Simulation summary

1. ZrSeS (P21/m): DFT-HSE06 calculated electronic band gap 1.29 eV [observed: ZrSeS (alloy, P-3m1): band gap = 1.32 eV (optical absorption)]
2. scandium titanium tin oxide (Sc2TiSnO6) (#11): r2SCAN+rVV10 calculated electronic band gap 1.77 eV
3. barium ruthenium phosphide (Ba3Ru2P4) (#71): DFT-r2SCAN calculated electronic band gap 0.00 eV
4. tantalum platinum germanide (Ta4Pt5Ge5) (#82): DFT-HSE06 calculated electronic band gap 1.67 eV
5. protoenstatite (magnesium metasilicate): SCAN calculated electronic band gap 5.54 eV [observed: MgSiO3 (enstatite, Pbca): band gap = 8.8 eV (300 K, normal-incidence specular reflectance)]
6. titanium tantalum carbide (Ti2TaC2) (#164): DFT-PBEsol calculated electronic band gap 0.00 eV
7. strontium molybdenum tin arsenide (SrMo2SnAs6) (#2): DFT-r2SCAN calculated electronic band gap 0.00 eV
8. bismuth scandium oxide (Bi3ScO6) (#148): DFT-HSE06 calculated electronic band gap 3.46 eV
9. beryllium carbide (Be2C) (#186): r2SCANh calculated electronic band gap 2.19 eV
10. CuAgSbO4 (#13): r2SCAN+rVV10 calculated electronic band gap 0.74 eV
11. rubidium neodymium tantalum oxide (RbNdTa2O6) (#99): DFT-r2SCAN (remark: 4f levels left out) calculated electronic band gap 0.00 eV
12. potassium sodium titanium fluoride (K2NaTiF6) (#71): r2SCAN+U calculated electronic band gap 1.96 eV
13. GaMn8CsGeSe4 (#123): DFT-HSE06 calculated electronic band gap 1.09 eV
14. GeTcO4 (P2/c): DFT-HSE06 calculated electronic band gap 2.75 eV
15. Sc2WTe5 (P312): r2SCAN+rVV10 calculated electronic band gap 0.00 eV
16. AuSb2Xe2F12 (#2): DFT-HSE06 calculated electronic band gap 2.13 eV
17. Mn2Rh2S5 (C2/c): r2SCAN+rVV10 calculated electronic band gap 0.00 eV
18. GeAs2Se5 (#3): r2SCAN+rVV10 calculated electronic band gap 1.00 eV
19. chromium nitride (Cr7N) (#123): DFT-r2SCAN calculated electronic band gap 0.00 eV
20. yttrium silicide (YSi5) (#71): DFT-r2SCAN calculated electronic band gap 0.00 eV
21. chromium titanium fluoride (CrTiF8) (#2): r2SCAN+U+rVV10 calculated electronic band gap 1.48 eV
22. sodium zinc oxide (Na2Zn2O3) (#92): DFT-HSE06 calculated electronic band gap 2.96 eV
23. ScNb3C3 (P1): DFT-r2SCAN calculated electronic band gap 0.00 eV
24. titanium silicide (Ti8Si) (#15): DFT-r2SCAN calculated electronic band gap 0.00 eV